| Crystal | Symmetry | Case | Theory | Remark | Cell volume per atom [Å3/atom] | experimental value |
|---|---|---|---|---|---|---|
| Au2Zr3 | I4/mmm, tetragonal | - | PET-MAD-S 1.6 (machine-learned potential) | - | 20.6 | - |
| BaSiAs2O8 | C2/m | - | DFT (r2SCAN) | - | 13.4 | - |
| BiCl4Te2 | P-1, triclinic | - | PET-OMat-S+D3(BJ) (machine-learned potential) | - | 32.5 | - |
| Mg6Pd4ZnCdSi4 | Cm | - | DFT (r2SCAN) | - | 16.9 | - |
| Ir2Si2Y | P4/nmm, tetragonal | -2.4% uniaxial strain along [001] | DFT (r2SCAN) | - | 16.5 | unstrained Ir2Si2Y (P4/nmm): volume = 16.12 Å³/atom (293 K, diffraction) |
| MnPd2 | C2/m, monoclinic | - | SevenNet-0 (machine-learned potential) | - | 15.3 | - |
| CaTaO2 | C2/m | - | vdW-DF-C09 | - | 11.6 | - |
| B3Mg2 | C2/m, monoclinic | - | hybrid DFT (HSE06) | doubtful: the cell's symmetry or starting geometry may have kept it from a lower structure | 13.6 | - |
| Hf2GaC | R3m | - | hybrid DFT (HSE06) | - | 16.4 | - |
| O12Tl6W | R-3, rhombohedral | - | DFT (PBEsol) | - | 13.6 | - |
| L12 Pd3Ti | - | -2.4% biaxial strain in the (111) plane | SevenNet-l3i5 (machine-learned potential) | - | 14.8 | unstrained Pd3Ti (Pm-3m): volume = 13.94 Å³/atom (diffraction) |
| Be3Cd3S2Se4 | P3m1, trigonal | - | SevenNet-0 (machine-learned potential) | - | 22.1 | - |
| Cu4In3Ni4Pd | P3m1, trigonal | at 6 GPa | PET-OMat-S (machine-learned potential) | - | 13.4 | - |
| NbB12 | Fm-3m | - | DFT (r2SCAN) | - | 7.6 | - |
| LiVRhTl | F-43m | - | DFT (PBEsol) | - | 14.9 | - |
| Fe3C | R-3c | - | DFT (PBEsol) | - | 9.6 | Fe3C (Pnma): volume = 9.68 Å³/atom (220 K, diffraction) |